First-principles data

Within HISS, PuSi (Pm-3m) is found to have an atomic volume of 21.1 Å^3/atom. In experiments on PuSi (Pnma), the volume is 21.85 Å³/atom (diffraction).
Within r2SCAN+rVV10, C6H8Cl2N2Ni (P2/c) (at 6 gigapascals) is found to have an atomic volume of 8.9 Å^3/atom.
Within TM, CrAg3 (Pm-3m) is found to have an atomic volume of 16.6 Å^3/atom.
Ca2LaTaO6 (R-3) was studied in SOGGA, where its atomic volume equals 14.2 Å^3/atom.